Computed values

Experimentally, Ba2BiInS5 (Cmc21) has a = 4.253, b = 18.252, c = 12.685 Å (293 K, diffraction, on the paper's own axes). Calculations on Ba2BiInS5 (Cmc2_1) with PBE0 yield a lattice parameter a of 4.170 Å, a b-axis lattice constant of 18.476 Å and a c-axis length of 12.907 Å.

With AM05, we obtain for Sc5Pb3 (P6_3/mcm) a total magnetic moment per atom of 0.0 Bohr magnetons per atom.

In the lab, Rb2CO3 (P21/c) shows a formation enthalpy of -270.2 kcal/mol. With DFT-PBE, we obtain for Rb2CO3 (P21/c) an E_f of -1.7 eV atom⁻¹.

Measurements on MnPt (P4/mmm) find an ordered moment of 4.3 μB (tetragonal, for Mn, 290 K). With PBE+D3, we obtain for CuAu-I-type platinum manganese a spin moment at the Mn site of 3.60 μB.

Calculations on phosphorus pentaselenide (P2Se5) (P2_1/c) (at the r2SCAN+rVV10 geometry) with LAK yield a calculated energy band gap of 1.6 eV.

As measured, CsH (Fm-3m) has a = 6.39 Å (rock salt). With HSE06+D3, we obtain for rock-salt cesium hydride a lattice parameter a of 6.206 Å.

When KCl (Fm-3m) is measured, the refractive index is 1.4904 (at 589 nm). Calculations on rock-salt KCl (Fm-3m) with DFT-PBE (remark: of the electrons alone, at long wavelengths) yield a refr. index of 1.51 and a birefringence of 0.000.

Experimentally, Sc2O3 (Ia-3) has a = 9.79 Å (D5_3 (bixbyite type)). Calculations on cubic scandium oxide with vdW-DF3-opt2 yield a lattice parameter a of 9.825 Å.

Experiment gives Cs (Im-3m) a transverse speed of sound of 590 m/s (295 K) and a Debye temperature of 38 K (compiled low-temperature limit). Experiment gives Cs (bcc, Im-3m) a longitudinal speed of sound of 1090 m/s (293 K). With DFT (LDA), we obtain for cesium (Cs) (Fm-3m) a compressional wave velocity v_p of 1.28 km/s, a transverse sound speed c_T of 0.623 km/s and a T_D of 43.0 K.

Calculations on K3GdF6 (P21/c) with DFT-PBE (remark: the highest of several in any direction) yield a LO phonon frequency at Γ of 414 cm-1.

In experiments on KBr (Fm-3m), the band gap is 7.4 eV (rock salt, mostly low-temperature values). Calculations on B1 potassium bromide (at the r2SCAN+rVV10 geometry) with DD-RSH-CAM with spin-orbit coupling yield a calculated energy band gap of 7.7 eV.

With HSE06+D3, we obtain for LuCo3B2 (P6/mmm) a total magnetic moment per atom of 0.2 Bohr magnetons per atom.

As measured, B2S3 (phase not stated) has a cohesive energy of 4.4 eV per atom (heats of formation). With DFT-r2SCAN, we obtain for boron sulfide-I an atomization energy per atom of 4.72 eV atom⁻¹.

As measured, Sr2YTaO6 (P21/c) has an optical gap of 4.7 eV (at room temperature, from the onset of optical absorption). Calculations on double perovskite strontium yttrium tantalate with HSE06, corrected for spin-orbit coupling yield a calculated minimum direct band gap of 5.52 eV.

When TiCr2 (P63/mmc) is measured, the volume is 14.05 Å³/atom (diffraction). With vdW-DF-cx, we obtain for C14 Laves phase TiCr2 a V/N of 13 Å³/atom.

When Cd (P63/mmc) is measured, a = 2.979, c = 5.618 Å (HCP). Calculations on hcp cadmium with revPBE+D3 yield a lattice parameter a of 2.987 Å and a c-axis length of 5.386 Å.

Calculations on green phase BaTm2CuO5 with B3LYP (remark: 4f levels left out) yield a calculated energy band gap of 3.6 eV.

Experimentally, Pb7O4(BO3)Br3 (C2/c) has a volume of 21.17 Å³/atom (293 K, diffraction). With vdW-DF-cx, we obtain for Pb7O4(BO3)Br3 (C2/c) a V/N of 21 Å³/atom.

Experiment gives ThN (Fm-3m) a = 5.159 Å (NaCl type, 298 K, melted, up to 1.2% oxygen impurity, Debye-Scherrer X-ray diffraction). With DFT-r2SCAN, we obtain for rock-salt ThN (Fm-3m) a lattice parameter a of 5.170 Å.

In experiments on GdRh (Pm-3m), the formation enthalpy is -0.75 eV/atom (298 K, high temperature calorimetry). With HSE06+D3, we obtain for GdRh (Pm-3m) an E_f of -0.9 eV atom⁻¹.

Calculations on columbite manganese niobate with r²SCANh yield a spin moment at the Mn site of 4.20 μB.

Calculations on HfPtSn (F-43m) with AM05 yield a calculated minimum direct band gap of 1.89 eV.

With HSEsol, we obtain for Ni3V2O8 (Cmce) an E_f of -2.1 eV atom⁻¹.

Calculations on NaVSi2O6 (C2/c) with vdW-DF3-opt2 yield a spin moment at the V site of 1.48 μB.